compound & space group & case & functional & result & expt. \\
\hline
Zn₂GaAl & C2/m & -1.2% biaxial strain in the (001) plane & r2SCAN meta-GGA & unit-cell edge length a 8.994 Å; lattice parameter b 2.781 Å; c-axis lattice parameter 4.983 Å; ρ_calc 6.189 g/cm³; mean nearest-neighbor separation 2.714 Å; shortest Al–neighbor distance in the first coordination shell 2.706 Å & - \\
Pt9LiAg2 & P-3m1 & +1.6% biaxial strain in the (0001) plane & r2SCAN meta-GGA & unit-cell edge length a 5.650 Å; c-axis lattice parameter 6.727 Å; ρ_calc 17.66 g/cm³; mean nearest-neighbor separation 2.741 Å; shortest Pt–neighbor distance in the first coordination shell 2.723 Å; distance from platinum to the furthest atom in its first coordination sphere 2.872 Å & - \\
UAu₂ & Cmmm & +2% biaxial strain in the (001) plane & DFT (PBEsol) & unit-cell edge length a 4.903 Å; lattice parameter b 8.475 Å; c-axis lattice parameter 2.880 Å; ρ_calc 17.54 g/cm³; mean nearest-neighbor separation 2.843 Å; shortest Au–neighbor distance in the first coordination shell 2.825 Å & - \\
TiZrO4 & C2/m & - & r2SCAN meta-GGA & unit-cell edge length a 12.70 Å; lattice parameter b 3.865 Å; c-axis lattice parameter 6.815 Å; ρ_calc 4.206 g/cm³; mean nearest-neighbor separation 1.914 Å; conventional unit cell angle β 106.5 degrees & TiZrO4 (orthorhombic, Pbcn): density = 5.15 g/cm³ (theoretical density from unit cell) \\
Ga₃Al₅P₇As & R3m & +0.75% biaxial strain in the (0001) plane & HSE06 hybrid DFT & unit-cell edge length a 3.910 Å; c-axis lattice parameter 75.82 Å; ρ_calc 3.155 g/cm³; mean nearest-neighbor separation 2.373 Å; shortest Ga–neighbor distance in the first coordination shell 2.371 Å; distance from gallium to the furthest atom in its first coordination sphere 2.386 Å & - \\
Zr₅BSn₃ & P6₃/mcm & +1% uniaxial strain along [1-100] & r2SCAN meta-GGA & unit-cell edge length a 8.611 Å; c-axis lattice parameter 5.820 Å; ρ_calc 7.360 g/cm³; mean nearest-neighbor separation 2.721 Å; shortest Sn–neighbor distance in the first coordination shell 2.967 Å; distance from tin to the furthest atom in its first coordination sphere 3.727 Å & - \\
Cs₂NpBr₆ & Fm3̄m & - & DFT (PBEsol) & unit-cell edge length a 10.96 Å; ρ_calc 4.957 g/cm³; mean nearest-neighbor separation 2.987 Å & a = 11.082 Å (diffraction) \\
Nb₂V₂PdIn & Cmm2 & -2.4% uniaxial strain along [010] & r2SCAN meta-GGA & unit-cell edge length a 3.391 Å; lattice parameter b 13.39 Å; c-axis lattice parameter 8.561 Å; ρ_calc 8.695 g/cm³; mean nearest-neighbor separation 2.667 Å; shortest Pd–neighbor distance in the first coordination shell 2.687 Å & - \\
Cu₂Se₃ & Cmcm & - & r²SCAN+rVV10 & unit-cell edge length a 6.292 Å; lattice parameter b 12.80 Å; c-axis lattice parameter 5.284 Å; ρ_calc 5.681 g/cm³; mean nearest-neighbor separation 2.385 Å; shortest Cu–neighbor distance in the first coordination shell 2.425 Å & - \\
Y3IrAl3SnGe & P-6 & -1.5% uniaxial strain along [11-20] & r2SCAN meta-GGA & unit-cell edge length a 7.104 Å; c-axis lattice parameter 4.279 Å; ρ_calc 6.554 g/cm³; mean nearest-neighbor separation 2.760 Å; shortest Ge–neighbor distance in the first coordination shell 2.772 Å; distance from germanium to the furthest atom in its first coordination sphere 2.994 Å & - \\
Sr₂SnH₈ & C2/m & +2% biaxial strain in the (001) plane & HSE06 hybrid DFT & unit-cell edge length a 10.08 Å; lattice parameter b 7.686 Å; c-axis lattice parameter 4.587 Å; ρ_calc 3.007 g/cm³; mean nearest-neighbor separation 2.055 Å; shortest H–neighbor distance in the first coordination shell 1.782 Å & - \\
GeBi₂Sb₂Te₇ & P3̄m1 & -0.75% uniaxial strain along [11-20] & rev-vdW-DF2 & unit-cell edge length a 4.343 Å; c-axis lattice parameter 23.91 Å; ρ_calc 6.954 g/cm³; mean nearest-neighbor separation 3.055 Å; shortest Bi–neighbor distance in the first coordination shell 3.072 Å; distance from bismuth to the furthest atom in its first coordination sphere 3.254 Å & - \\
MoN & P63/mmc & +0.8% uniaxial strain along [1-100] & r2SCAN meta-GGA & unit-cell edge length a 2.862 Å; c-axis lattice parameter 11.37 Å; ρ_calc 9.102 g/cm³; mean nearest-neighbor separation 2.156 Å; shortest Mo–neighbor distance in the first coordination shell 2.138 Å; distance from molybdenum to the furthest atom in its first coordination sphere 2.215 Å & unstrained MoN (hexagonal): density = 9.2 g/cm³ (298 K) \\
MgY₂Ni₉ & R3m & - & DFT (PBEsol) & unit-cell edge length a 4.841 Å; c-axis lattice parameter 23.67 Å; ρ_calc 7.573 g/cm³; mean nearest-neighbor separation 2.499 Å; shortest Ni–neighbor distance in the first coordination shell 2.391 Å; distance from nickel to the furthest atom in its first coordination sphere 2.445 Å & - \\
silicon(II) sulfide & Cmc2₁ & - & rVV10 & unit-cell edge length a 3.358 Å; lattice parameter b 13.40 Å; c-axis lattice parameter 3.971 Å; ρ_calc 2.236 g/cm³; mean nearest-neighbor separation 2.180 Å; shortest S–neighbor distance in the first coordination shell 2.180 Å & SiS (phase not stated): density = 1.853 g/cm³ (288 K) \\
Y2TiMoCSi2 & Cm & Cm order with 100% unlike pairs & r2SCAN meta-GGA & unit-cell edge length a 11.13 Å; lattice parameter b 3.864 Å; c-axis lattice parameter 7.123 Å; ρ_calc 5.169 g/cm³; mean nearest-neighbor separation 2.317 Å & - \\
PbHgTe2 & C2/m & -2.4% biaxial strain in the (010) plane & r2SCAN meta-GGA & unit-cell edge length a 7.478 Å; lattice parameter b 14.13 Å; c-axis lattice parameter 7.488 Å; ρ_calc 8.778 g/cm³; mean nearest-neighbor separation 2.967 Å; shortest Te–neighbor distance in the first coordination shell 2.905 Å & - \\
Fe₇Pt & Cmmm & +2% biaxial strain in the (010) plane & DFT (PBEsol) & unit-cell edge length a 2.909 Å; lattice parameter b 4.080 Å; c-axis lattice parameter 16.22 Å; ρ_calc 10.11 g/cm³; mean nearest-neighbor separation 2.452 Å; shortest Fe–neighbor distance in the first coordination shell 2.435 Å & - \\
Fe₇Pb & I4/mmm & - & DFT (PBEsol) & unit-cell edge length a 4.032 Å; c-axis lattice parameter 12.25 Å; ρ_calc 9.975 g/cm³; mean nearest-neighbor separation 2.480 Å & - \\
Ba7Sb3N2 & I4/mmm & - & r2SCAN meta-GGA & unit-cell edge length a 5.377 Å; c-axis lattice parameter 29.41 Å; ρ_calc 5.292 g/cm³; mean nearest-neighbor separation 2.996 Å; shortest Ba–neighbor distance in the first coordination shell 2.689 Å; distance from barium to the furthest atom in its first coordination sphere 3.052 Å & - \\
TaMo₃Se₆Te₂ & P3m1 & - & r²SCAN+D3(BJ) & unit-cell edge length a 3.395 Å; c-axis lattice parameter 26.48 Å; ρ_calc 7.524 g/cm³; mean nearest-neighbor separation 2.580 Å & - \\
ScZrTaO6 & P42nm & - & r2SCAN meta-GGA & unit-cell edge length a 4.806 Å; c-axis lattice parameter 9.537 Å; ρ_calc 6.228 g/cm³; mean nearest-neighbor separation 2.018 Å; shortest Sc–neighbor distance in the first coordination shell 2.106 Å; distance from scandium to the furthest atom in its first coordination sphere 2.131 Å & - \\
TaW₂ReS₈ & Cm & +1% uniaxial strain along [001] & r²SCAN+D3(BJ) & unit-cell edge length a 24.65 Å; lattice parameter b 3.227 Å; c-axis lattice parameter 5.605 Å; ρ_calc 7.580 g/cm³; mean nearest-neighbor separation 2.406 Å; shortest S–neighbor distance in the first coordination shell 2.391 Å & - \\
FeSi2 & Cmce & +3% biaxial strain in the (100) plane & HSE06 hybrid DFT & unit-cell edge length a 9.648 Å; lattice parameter b 7.880 Å; c-axis lattice parameter 7.959 Å; ρ_calc 4.918 g/cm³; mean nearest-neighbor separation 2.341 Å; shortest Si–neighbor distance in the first coordination shell 2.339 Å & FeSi2 (Cmce): a = 9.879, b = 7.799, c = 7.839 Å (on the paper's own axes); unstrained FeSi2 (β, orthorhombic, Cmce): density = 4.93 g/cm³ (X-ray) \\
elemental selenium & C2/c & at 4 GPa & rev-vdW-DF2 & unit-cell edge length a 13.37 Å; lattice parameter b 10.31 Å; c-axis lattice parameter 8.016 Å; ρ_calc 5.405 g/cm³; mean nearest-neighbor separation 2.392 Å; shortest Se–neighbor distance in the first coordination shell 2.367 Å & Se (phase not stated) at ambient pressure: density = 4.79 g/cm³ (at STP) \\
SrAg2AuGa4 & I4/mmm & - & r2SCAN meta-GGA & unit-cell edge length a 6.239 Å; c-axis lattice parameter 17.14 Å; ρ_calc 7.757 g/cm³; mean nearest-neighbor separation 2.729 Å; shortest Sr–neighbor distance in the first coordination shell 3.407 Å; distance from strontium to the furthest atom in its first coordination sphere 3.585 Å & - \\
In5AsSb4 & Cmmm & - & r2SCAN meta-GGA & unit-cell edge length a 5.692 Å; lattice parameter b 23.90 Å; c-axis lattice parameter 4.117 Å; ρ_calc 6.736 g/cm³; mean nearest-neighbor separation 3.007 Å & - \\
YLuN₂ & P3̄m1 & at 12 GPa & r2SCAN meta-GGA & unit-cell edge length a 3.343 Å; c-axis lattice parameter 16.39 Å; ρ_calc 9.170 g/cm³; mean nearest-neighbor separation 2.361 Å; shortest Lu–neighbor distance in the first coordination shell 2.345 Å; distance from lutetium to the furthest atom in its first coordination sphere 2.346 Å & - \\
Ni₂CuSn₄ & R3̄m & - & r2SCAN meta-GGA & unit-cell edge length a 4.177 Å; c-axis lattice parameter 25.90 Å; ρ_calc 8.347 g/cm³; mean nearest-neighbor separation 2.574 Å & - \\
MoIrNi & P2₁/m & -1.5% biaxial strain in the (001) plane & r2SCAN meta-GGA & unit-cell edge length a 4.542 Å; lattice parameter b 4.247 Å; c-axis lattice parameter 4.683 Å; ρ_calc 14.55 g/cm³; mean nearest-neighbor separation 2.566 Å; shortest Ni–neighbor distance in the first coordination shell 2.559 Å & - \\
ferric selenide & R3̄ & no spin & DFT (PBEsol) & unit-cell edge length a 6.054 Å; c-axis lattice parameter 14.97 Å; ρ_calc 7.310 g/cm³; mean nearest-neighbor separation 2.344 Å & - \\
Ir₂AgCu₃Al₂ & R3m & -2% biaxial strain in the (0001) plane & r2SCAN meta-GGA & unit-cell edge length a 4.161 Å; c-axis lattice parameter 20.81 Å; ρ_calc 11.77 g/cm³; mean nearest-neighbor separation 2.516 Å; shortest Ag–neighbor distance in the first coordination shell 2.526 Å; distance from silver to the furthest atom in its first coordination sphere 2.632 Å & - \\